Computed values

crystal, space group, case, method, result, measured
α-Bi2SeO5, Aem2, -0.8% (100) biaxial strain, PET-OMat-S+D3(BJ) (machine-learned potential), volume per atom 15.9 Å^3/atom, "unstrained Bi2SeO5 (Aem2): volume = 15.91 Å³/atom (293 K, diffraction)"
InGa2Sb2As, Imm2, -, PET-OMAD-S (machine-learned potential), θD from the mean sound velocity 232.4 K, -
ScCu4Cd, F-43m, +1.2% biaxial strain in the (110) plane, r²SCAN+SOC, DOS within ~0.2 eV of EF 0.471 states/eV per atom; E(ε) − E(0) 3.000 meV per atom; average in-plane stress (tensile positive) 2.760 GPa, -
Pt2Zn4AlSi, P-6m2, -, HSE12s, DOS within ~0.2 eV of EF 0.131 states/eV per atom, -